DFT results

According to BEEF-vdW, Rh4P4SeS3 [R3] has an orientationally averaged effective hole mass (harmonic average) of 0.454 mₑ, a median of the energy distribution of optical transitions of 3.022 eV and an excess enthalpy over a mechanical mixture of P213 RhPSe and P213 RhPS of 11.03 meV atom⁻¹.
At the DFT-HSE06 level, the (100) face of VO2 [P-1] (4.6-Å-thick slab) shows a net spin moment of 0.3 μ_B/atom.
According to PET-OMat-S (machine-learned potential), Ga_Y (q = 0) in Y2AgCu4Ga3 [P-4m2] (vs. pure elements, 30 atoms/cell) has a defect formation energy of 2.7 eV.
According to mTASK, a (001) film of ScZrBi (about 8 Å thick (on the ordered crystal's own axes), with Li for the outermost Sc) has a DOS within ~0.2 eV of E_F of 0.816 states/eV per atom.
At the DFT-PBEsol level, V_La (q = 0) in La3IrIn3Sn2 [P31m] (27-atom host supercell) shows a DOS within ~0.4 eV of E_F of 0.454 states/eV per atom.
At the DFT-r2SCAN level, Ta3W5 [P4/mmm] shows a theoretical VBM–CBM gap of 0.0 eV.
According to DFT-HSE06, Y2SSeH2 [P-3m1] has an average electron effective mass of 0.29 mₑ.
At the r²SCAN+rVV10 level, Pt_Co in ScNbCo4 [F-43m] (1-in-16 replacement) shows a DOS within ~0.4 eV of E_F of 1.199 states/eV per atom.
At the r²SCAN+D3(BJ) level, TiSn4S8Se2 [C2/m] shows an orientationally averaged effective hole mass (harmonic average) of 0.443 mₑ.
At the DFT-r2SCAN level, Ag_Ti in Ti4O5 [I4/m] (1-in-16 replacement) shows an energy of substitution of 4.5 eV.
According to DFT-r2SCAN, Bi_Se (site 4 of 4) in MgZn2Se2Te [P3m1] (1-in-12 replacement) has a unit cell dimension a of 4.186 angstrom, a c-axis lattice parameter of 20.84 angstrom, an average nearest-neighbor distance at the 4-coordinate dopant site of 2.720 angstrom and a relative variation of the volume per atom of 1.655 %.
According to HSEsol, the (11-20) face of Hg2Zn3Te5 [R3m] (8.8-Å-thick slab) has a theoretical direct band gap of 1.872 eV.
According to DFT-PBEsol, As_P (q = 0) (site 3 of 3) in Ga6AlP3As4 [Imm2] (28-atom host supercell) has a mean outward NN displacement Δr around the defect of 0.060 angstrom and a maximum displacement of a host atom from its unrelaxed position of 0.061 angstrom.
According to DFT-r2SCAN, the (11-20) face of SrCu [R-3m] (6.4-Å-thick slab) has an average nearest-neighbor distance of 2.746 angstrom, a geometric slab thickness excluding atomic radii of 4.209 angstrom and a closest atom–atom distance of 2.384 angstrom.
At the r²SCAN+rVV10 level, W2TiMoTe8 [P1] shows a unit cell dimension a of 3.574 angstrom, a unit cell dimension b of 6.227 angstrom and a c-axis lattice parameter of 14.50 angstrom.
According to HSE06+D3(BJ), an ultrathin sheet of HfTaSe2Te2 [P2/m] (1-layer slab) (remark: doubtful) has an E_vac − E_F of 4.6 eV.
At the PET-OMAD-S (machine-learned potential) level, In_Sb (q = 0) in Ti4InSbN2 [P-6m2] (vs. pure elements, 32 atoms/cell) shows a defect formation energy of -0.2 eV.
At the DFT-r2SCAN level, Cl_O (site 1 of 9) in GaAlO3 [Cm] (1-in-27 replacement) shows a unit cell dimension a of 16.33 angstrom, a unit cell dimension b of 3.142 angstrom, a c-axis lattice parameter of 6.112 angstrom, an average nearest-neighbor distance at the 3-coordinate dopant site of 2.157 angstrom and a relative variation of the volume per atom of 4.324 %.
According to DFT-PBEsol, Ni2HfSi [Pmma] has a volume of 13 Å³/atom.
At the HISS level, the (110) face of SrSnO3 [Cmcm] (12.2-Å-thick slab) shows a theoretical VBM–CBM gap of 4.3 eV. When bulk SrSnO3 (Pnma) is measured, the band gap is 4.1 eV.
According to optB88-vdW, an ultrathin sheet of Hf2Sn3Se10 [C2/m] (1-layer slab) has an E_vac − E_F of 6.1 eV.
At the PBEsol+DMFT level, Pt_Ni (site 4 of 4) in Ni9GeSb2 [P4/mmm] (x_Pt = 11.1%) shows a largest paramagnetic-state d-shell local moment at long times of 0.112 μ_B and a highest instantaneous on-site magnetic moment of the d electrons of 1.015 μ_B.
At the mBEEF level, a neutral H interstitial in Pt5Al [P-62m] (36-atom cell) shows a DOS within ~0.4 eV of E_F of 0.891 states/eV per atom.
At the DFT-HSE06 level, the (010) face of La2NiGaSi2 [Imm2] (8.4-Å-thick slab) (remark: doubtful: it includes the strain energy of another functional's geometry) shows a specific surface energy of 1.4 J/m2.
At the DFT-PBEsol level, Ga7N3As4 [R3] shows a theoretical widest band gap in the vicinity of the Fermi level of 0.400 eV and a theoretical occupied-unoccupied gap of 0.400 eV.
At the DFT-HSE06 level, TiB [Pnma] shows a DOS within ~0.2 eV of E_F of 0.332 states/eV per atom.
At the DFT-r2SCAN level, the (001) face of AmP [Fm-3m] (11.2-Å-thick slab) shows a net spin moment of 3.0 μ_B/atom.
At the HISS level, the (100) face of Cs2SnBrI3 [Immm] (11.5-Å-thick slab) shows a theoretical direct band gap of 1.996 eV.
According to DFT-r2SCAN, neutral vanadium on the tin site in V3Sn [P4/mmm] (32-atom host supercell) has a DOS within ~0.4 eV of E_F of 0.923 states/eV per atom.
According to DFT (LDA), Y2Cu3InGa4 [C222] has a DOS within ~0.4 eV of E_F of 0.368 states/eV per atom.
At the optB88-vdW level, LuFe4Al8 [I4/mmm] shows a DOS within ~0.4 eV of E_F of 0.572 states/eV per atom, a spin polarization near E_F of -22.41 % and a maximum local spin moment of 1.345 μ_B. Experimentally, it has an ordered moment of 1.3 μB (for Fe).
According to vdW-DF3-opt1, the (110) face of Ti2RuRh [Fm-3m] (8.6-Å-thick slab) has an E_vac − E_F of 4.6 eV.